Calculated properties

orthorhombic Sc3Sb2Se (Immm) by r2SCAN+SOC -> formation energy -1.37 eV per atom
tetragonal ordered Hf0.5Zr0.5IrCoIn (P-4m2), -1.6% biaxial strain parallel to (001) by v2-sregTM -> density of states within about 0.2 eV of the Fermi level 0.313 states/eV per atom, spin polarisation near the Fermi level 88.55 %, largest spin moment on one atom 1.163 μB
monoclinic Nb2Co7 (C2/m), +1.6% biaxial strain in (100), no Poisson relaxation by MACE-MPA-0 (machine-learned potential) -> energy relative to the unstrained cell 9.448 meV/atom, mean in-plane stress, positive in tension 7.384 GPa
hexagonal Zr4B2SbS (P-6m2) by r²SCAN -> volume 17.8 Å³ per atom
monoclinic OsAsSe (P2_1/c) by HSE06 -> theoretical smallest direct gap 2.021 eV, hole mass (harmonic mean over directions) 1.112 m_e
hexagonal EuCu (P6_3/mmc) by HSE06 -> theoretical band gap 0.00 eV
orthorhombic CaMn2O5 (Pmmn), +2% axial strain in the [001] direction by AM05 -> largest spin moment on one atom 2.416 μB
rhombohedral KPdF6 (R-3m), -3.6% axial strain in the [1-100] direction by MACE-MPA-0 (machine-learned potential) -> volume 17.4 Å³ per atom
trigonal ZrNbMo2N4 (P-3m1) by v2-sregTM (remark: doubtful: the average over energy may be far from the value at the Fermi level itself, and can even change the other way) -> density of states within about 0.4 eV of the Fermi level 0.502 states/eV per atom
trigonal Ba2PbS3 (P-3m1) by SevenNet-0 (machine-learned potential) -> formation energy -1.60 eV per atom
tetragonal Y2BiO2 (I4/mmm), +3.6% axial strain in the [100] direction by r²SCAN -> density of states within about 0.2 eV of the Fermi level 0.124 states/eV per atom, uniaxial stress, positive in tension 3.202 GPa
ilmenite-type ZnSiO3 (R-3), +3.6% uniaxial strain along [0001], other dimensions held by SOGGA -> energy relative to the unstrained cell 10.10 meV/atom, uniaxial stress, positive in tension 9.917 GPa
monoclinic ordered CaAl1.5Ga2.5 (P2) by optPBE-vdW -> theoretical band gap 0.00 eV
NdCuPb (P63/mmc) by SevenNet-0 (machine-learned potential) (remark: not the ground state) -> shear modulus (Hill average) 17.97 GPa, Young's modulus (Hill average) 49.14 GPa, elastic constant C11 102.6 GPa, elastic constant C12 69.55 GPa, elastic constant C13 46.57 GPa, elastic constant C33 61.99 GPa
alpha-tantalum hemicarbide by PET-MAD-S 1.6 (machine-learned potential) -> elastic constant C44 100.5 GPa, Poisson's ratio (Hill average) 0.285, longitudinal speed of sound in a polycrystal 5.244 km/s, transverse speed of sound in a polycrystal 2.874 km/s, elastic Debye temperature 397.5 K
rhombohedral BiRhF6 (R-3) by HSE06 -> volume 16.2 Å³ per atom
InCoGaF6 (C2) by GGA-PBEsol -> shear modulus (Hill average) 13.01 GPa, Young's modulus (Hill average) 35.20 GPa, Poisson's ratio (Hill average) 0.352, longitudinal speed of sound in a polycrystal 3.693 km/s, transverse speed of sound in a polycrystal 1.763 km/s, elastic Debye temperature 235.5 K
RbInBiH (P3m1) by SG4 -> lowest optical phonon at the zone centre (negative if imaginary) 62.05 cm⁻¹
trigonal MoCl6 (P-31m), P = 2 GPa by evGW0@r2SCAN -> theoretical smallest direct gap 2.384 eV
rhombohedral titanium(IV) sulfide (R-3m) by r²SCAN -> theoretical band gap 0.18 eV [measured: TiS2 (P-3m1): band gap 0.3 eV (give or take 0.1, an indirect gap, at an unstated temperature, by angle-resolved photoemission, on a nearly stoichiometric sample)]
trigonal zinc(II) sulfide (P3m1) by LDA -> hole mass (harmonic mean over directions) 0.375 m_e [measured: ZnS (phase not stated): hole mass 0.58 m_e]
orthorhombic lead thiosilicate (Ama2) by DSH -> theoretical band gap 2.65 eV
monoclinic LiCd2GaSe3S (Cc) by HSE06 -> theoretical band gap 1.46 eV
trigonal Cu5Ni7 (P3m1) by PET-OMat-S (machine-learned potential) -> lowest optical phonon at the zone centre (negative if imaginary) 31.30 cm⁻¹